Computed values

Task: estimate the rev-vdW-DF2 result for SnReSe$_4$ (P$\bar{3}$m1) (at 2 GPa).
Answer: volume change -4.443 %

Task: estimate the PBE+D3(BJ) result for MgSn$_5$O$_6$ (Cm).
Answer: hole conductivity effective mass (directional harmonic mean) 0.876 m₀

Task: estimate the r2SCAN meta-GGA result for ScTa (P$\bar{3}$m1).
Answer: density of states within about 0.2 eV of the Fermi energy 1.093 states/eV per atom and average v$_F$ 2.274 10⁵ m/s

Task: estimate the RPBE result for hexagonal sodium phosphide (P6$_3$/mmc).
Answer: theoretical band-gap energy 0.39 eV

Q: What does GFN1-xTB (tight binding) give for ordered In$_{0.5}$Ga$_{0.5}$N (P3m1) (sheared by +1.2% between the [0001] and [1$\bar{1}$00] axes) (remark: without LO-TO splitting)?
A: The highest Γ-point phonon frequency is 465 cm^-1.

Task: estimate the HSE06@PBE result for BaSrHfSnO$_6$ (Pmmm) (+1.6% uniaxial strain parallel to [010]).
Answer: theoretical smallest valence-to-conduction band gap at the same k-point 5.263 eV

Task: estimate the EAM (force field) result for TiW (Pm$\bar{3}$m) (+1% biaxial strain parallel to (001), zero out-of-plane strain).
Answer: energy relative to the unstrained structure 5.324 meV per atom and half-trace of the in-plane stress tensor (compression negative) 5.062 GPa

Task: estimate the DFT (PBE) result for Ba2CaIrO6 (Fm-3m) (+2.4% uniaxial strain along [001]) (remark: not the ground state).
Answer: uniaxial normal stress (compression negative) 3.941 GPa

Task: estimate the r2SCAN meta-GGA result for monoclinic dicopper tin trisulfide.
Answer: atomic volume 20.0 Å^3/atom
Measurements on it find a volume of 20.06 Å³/atom (293 K, diffraction).

Task: estimate the r2SCAN meta-GGA result for InSc4N5 (R-3m).
Answer: theoretical band-gap energy 0.85 eV

Task: estimate the MACE-MPA-0 (machine-learned potential) result for Co$_3$Ni$_2$Si$_{10}$ (R$\bar{3}$m).
Answer: minimum optical phonon frequency ω$_{min}$ at the Γ point (imaginary modes negative) 63.49 cm^-1

Task: estimate the DFT (PBE) result for BaSrIrO$_4$ (I4mm).
Answer: theoretical band-gap energy 0.00 eV

Task: estimate the DFT (PBEsol) result for cubic SrTiO3 (Pm-3m) (-1% uniaxial strain along [110]).
Answer: mass density 5.179 g/cm³, mean nearest-neighbour distance 2.100 angstrom, shortest bond length from Ti to its first coordination sphere 1.941 angstrom, longest Ti bond length in the first coordination shell 1.952 angstrom and ⟨ε$_⊥$⟩ 0.247 %
Experimentally, unstrained SrTiO3 (Pm-3m) has a density of 5.13 g/cm³ (specific gravity).

Q: What does r2SCAN meta-GGA give for Mn$_3$Fe$_3$GaGe (P4mm)?
A: The net magnetic moment μ is 2.03 Bohr magnetons per atom.

Task: estimate the DFT (PBEsol) result for β-germanium nitride (P6$_3$/m) (-1.5% uniaxial strain parallel to [0001]).
Answer: energy relative to the unstrained structure 3.554 meV per atom and uniaxial normal stress (compression negative) -5.730 GPa

Q: What does r2SCAN meta-GGA give for ZrSi$_3$O$_8$ (P$\bar{4}$m2) (remark: doubtful)?
A: The hole conductivity effective mass (directional harmonic mean) is 1.882 m₀.

Q: What does MACE-MPA-0 (machine-learned potential) give for Ta3W2C5 (R-3m) (at 4 GPa)?
A: The atomic volume is 10.8 Å^3/atom.

Task: estimate the r2SCAN+rVV10 result for TiFePtNi (Pmmm) (constrained to the MnFePtNi lattice) (remark: doubtful).
Answer: net magnetic moment μ 0.47 Bohr magnetons per atom

Task: estimate the vdW-DF2 result for zincblende beryllium oxide.
Answer: ΔH$_f$ -3.04 eV/atom
Measurements on BeO (P63mc) find a formation enthalpy of -609.4 kJ/mol, or -3.158 eV/atom (298 K, Kubaschewski thermochemical tables).

Q: What does DFT (PBE) give for fluorite cadmium fluoride (remark: without LO-TO splitting)?
A: The highest Γ-point phonon frequency is 285 cm^-1.
As measured, CdF2 (Fm-3m) has a highest zone-centre phonon of 315 cm⁻¹ (300 K, Raman scattering).

Task: estimate the SevenNet-0 (machine-learned potential) result for MnVO3 (R-3) (on the lattice of MnNiO3).
Answer: compression modulus 266 GPa

Q: What does r2SCAN+SOC give for TaNb6N7 (R-3) (at 9 GPa)?
A: The density of states within about 0.4 eV of the Fermi energy is 0.388 states/eV per atom.

Q: What does HSE06@PBE give for spinel zirconium(IV) nitride?
A: The theoretical smallest valence-to-conduction band gap at the same k-point is 1.948 eV.
Experimentally, Zr3N4 (cubic Th3P4 type, I-43d) has a band gap of 1.6 eV (direct; spectroscopy combined with theory, soft X-ray spectroscopy).

Task: estimate the DFT (PBE) result for Ba$_2$CoS$_2$Br$_2$ (I4/mmm) (ferromagnetic (101) sheets with alternating magnetization).
Answer: density of states within about 0.4 eV of the Fermi energy 0.479 states/eV per atom, maximum site-projected spin moment 1.972 μ_B and energy difference ΔE relative to the calculation started from ferromagnetic (FM) order -10.02 meV per Co atom

Task: estimate the DFT (PBEsol) result for TaNb$_5$AsP$_5$ (Cm) (biaxially strained by +2.25% in the (010) plane).
Answer: lattice parameter along the a axis 12.10 angstrom, lattice parameter b 3.268 angstrom, c 10.26 angstrom, mass density 7.471 g/cm³, mean nearest-neighbour distance 2.541 angstrom and shortest bond length from Nb to its first coordination sphere 2.528 angstrom

Task: estimate the PET-OMat-S+D3(BJ) (machine-learned potential) result for In2AlPAs2 (I-4m2).
Answer: shear modulus (VRH average) 30.00 GPa, VRH Young's modulus 77.75 GPa, stiffness matrix element C11 110.9 GPa, stiffness matrix element C12 29.28 GPa, stiffness matrix element C13 50.59 GPa and stiffness matrix element C33 88.37 GPa

Task: estimate the DFT (PBE) result for MgSiAs$_2$ (magnesium silicon arsenide) (R$\bar{3}$m).
Answer: ΔH$_f$ -0.12 eV/atom

Task: estimate the r2SCAN meta-GGA result for MoIrSi (F-43m).
Answer: minimum optical phonon frequency ω$_{min}$ at the Γ point (imaginary modes negative) 246.1 cm^-1

Q: What does DFT (PBE) give for ordered PbS$_{0.5}$Se$_{0.5}$ (Pmmn) (constrained to the Sn$_2$SSe lattice)?
A: The minimum optical phonon frequency ω$_{min}$ at the Γ point (imaginary modes negative) is 37.66 cm^-1.

Task: estimate the DFT-LDA result for MoN (molybdenum mononitride) (P$\bar{6}$2m).
Answer: density of states within about 0.2 eV of the Fermi energy 0.865 states/eV per atom

Q: What does bond-order (force field) give for wurtzite gallium arsenide (at 0.5 GPa)?
A: The atomic volume is 22.6 Å^3/atom.
In the lab, GaAs (F-43m) at ambient pressure shows a volume of 22.59 Å³/atom (diffraction).

Task: estimate the Stillinger-Weber (force field) result for Cd4HgTe5 (I-4).
Answer: stiffness matrix element C44 22.24 GPa